First-principles data

According to DFT-r2SCAN, CsCl-type HfOs (-1% biaxial strain in the (111) plane) has a mean density of states in a window of roughly ±0.2 eV centred on E_F of 0.131 states/eV per atom. At the Tersoff (force field) level, Ge3Si7 (space group Imm2) shows a θ_D^el of 488.5 K. According to MACE-MPA-0 (machine-learned potential), Al₃NSb₂ (space group No. 156) (-3.6% biaxial strain in the (0001) plane, other dimensions held) (remark: doubtful: it relaxed to a cell whose proportions differ from the given one's by over 8%) has an E(ε) − E(0) of 16.70 meV atom⁻¹ and an average in-plane stress (tensile positive) of -3.620 GPa. At the rev-vdW-DF2 level, GeSe2 (space group P-3m1) shows an atomic volume of 23.0 Å^3/atom. According to DFT-PBEsol, a nanosheet of VCrCl₆ (-0.5% uniaxial strain in its plane, at right angles to a shortest lattice vector) has a highest spin moment of any atom of 2.860 Bohr magnetons. At the PET-OMat-S (machine-learned potential) level, CsKBr₂ (space group No. 164) (+1.5% biaxial strain in the (0001) plane) shows a frequency of the lowest Γ-point optical mode (negative values denote imaginary frequencies) of 45.13 cm⁻¹. At the PBE0@PBE level, Cd₃ZnTe₂Se₂ (space group No. 35) (+1% biaxial strain in the (010) plane, other dimensions held) shows a calculated E_g of 1.88 eV. According to DFT-r2SCAN, Rb₂MnO₃ (space group No. 64) has a net magnetic moment μ of 0.50 μB/atom. According to DFT-PBE, Mg₂Cd₃SeTe₄ (space group No. 8) (+3% uniaxial strain along [010]) has an average electron effective mass of 0.11 m₀. According to SevenNet-0 (machine-learned potential), Y₃NbO₇ (space group No. 65) has an atomic volume of 13.9 Å^3/atom. According to PW91, BaHfInGe₂ (space group No. 65) (remark: doubtful: it includes the strain energy of another functional's geometry) has a formation energy per atom of -0.33 eV per atom. At the DFT-PBEsol level, FeCoPd (space group No. 156) (+2% uniaxial strain along [0001]) shows a net magnetic moment μ of 1.56 μB/atom. According to DFT (LDA), PbTiO₂S (space group No. 38) (at 4 GPa) has a calculated smallest direct gap of 0.752 eV. At the PBE+D3(BJ) level, BiSbSe₃ (space group No. 62) (-3% uniaxial strain along [010], other dimensions held) shows a calculated smallest direct gap of 0.823 eV. At the DFT-PBEsol level, NaLiFe2F6 (space group Amm2) shows a formation energy per atom of -2.27 eV per atom. Experiment gives unstrained LaCrGe3 (hexagonal BaNiO3-type, P63/mmc) an ordered moment of 1.22 μB (for Cr, neutron diffraction). According to DFT-PBE, LaCrGe₃ (space group No. 194) (+1.5% biaxial strain in the (11-20) plane) has a mean density of states in a window of roughly ±0.2 eV centred on E_F of 0.428 states/eV per atom, a spin polarisation of the electronic states near the Fermi level of -35.44 %, a highest spin moment of any atom of 1.540 Bohr magnetons, an E(ε) − E(0) of 4.803 meV atom⁻¹ and an average in-plane stress (tensile positive) of 2.714 GPa. At the DFT-r2SCAN level, HfZrTi₂O₈ (space group No. 21) (+2% biaxial strain in the (100) plane, other dimensions held) (remark: doubtful) shows a direction-averaged hole mass m_h (harmonic mean) of 3.028 m₀. In the lab, TiO2 (I41/amd) shows a density of 3.84 g/cm³ (anatase) and a = 3.784, c = 9.507 Å (anatase). According to DFT-PBEsol, anatase TiO₂ (space group No. 141) (started as C2/c) has a calculated density of 3.896 g/cm³, a mean nearest-neighbor separation of 1.930 Å, a unit-cell parameter a of 3.773 Å, a lattice constant c of 9.564 Å and a d_min(Ti–any atom) of 1.930 Å. According to MACE-MPA-0 (machine-learned potential), CoAg (space group No. 65) has an atomic volume of 14.8 Å^3/atom. At the MACE-MPA-0 (machine-learned potential) level, Rb₂Hf₂O₅ (space group No. 123) shows a formation energy per atom of -2.91 eV per atom. At the SevenNet-l3i5 (machine-learned potential) level, hcp Al (space group No. 194) (-2.4% biaxial strain in the (0001) plane) shows an E(ε) − E(0) of 8.415 meV atom⁻¹ and an average in-plane stress (tensile positive) of -3.878 GPa. According to PET-OMAD-S (machine-learned potential), MoNbCN (space group No. 156) has a bulk modulus B_0 of 317 GPa. According to MACE-MPA-0 (machine-learned potential), Mg₃Si₂GeN₆ (space group No. 157) (remark: without LO-TO splitting) has an ω_max(Γ) of 974 cm⁻¹. At the PET-OMAD-S (machine-learned potential) level, Hf₅Al₂C₃ (space group No. 166) shows a frequency of the lowest Γ-point optical mode (negative values denote imaginary frequencies) of 44.82 cm⁻¹. At the DFT-PBEsol level, ScGa₂AlO₆ (space group No. 148) (R-3 order with 0% unlike pairs) (remark: doubtful: it includes the strain energy of another functional's geometry) shows an energy relative to the ordered R3 structure of 5.385 meV atom⁻¹. According to DFT-PBEsol, Re₂AgZn (space group No. 123) has a mean density of states in a window of roughly ±0.2 eV centred on E_F of 0.779 states/eV per atom and an average Fermi velocity of 5.339 10⁵ m/s. At the DFT-PBE level, cubic Laves phase HfNi₂ shows a mean density of states in a window of roughly ±0.2 eV centred on E_F of 0.633 states/eV per atom. In experiments on SrGeO3 (triclinic, P-1), the density is 4.47 g/cm³ (direct density measurement). At the DFT-PBE level, SrGeO₃ (space group No. 155) shows a calculated density of 5.249 g/cm³, a mean nearest-neighbor separation of 2.053 Å, a unit-cell parameter a of 5.758 Å, a lattice constant c of 13.77 Å and an average nearest-neighbor distance at the 3-coordinate Sr site of 2.321 Å. At the DFT-PBE level, V₂TaNbO₈ (space group No. 12) shows an atomic volume of 11.2 Å^3/atom. According to MACE-MPA-0+D3(BJ) (machine-learned potential), Sn₂GeSe₆ (space group No. 162) has a C44 of 7.16 GPa and a Poisson's ratio (Hill) of 0.261. In experiments on Al2Cu (I4/mcm), the volume is 14.96 Å³/atom (diffraction). At the revPBE level, Al2Cu (space group P-3m1) shows an atomic volume of 14.9 Å^3/atom. At the DFT-PBEsol level, Cu₂ScGaO₄ (space group No. 164) shows a C44 of 22.89 GPa, a Poisson's ratio (Hill) of 0.353, a longitudinal acoustic velocity (polycrystalline average) of 6.401 km/s, an aggregate shear-wave velocity V_S of 3.053 km/s and a θ_D^el of 449.1 K.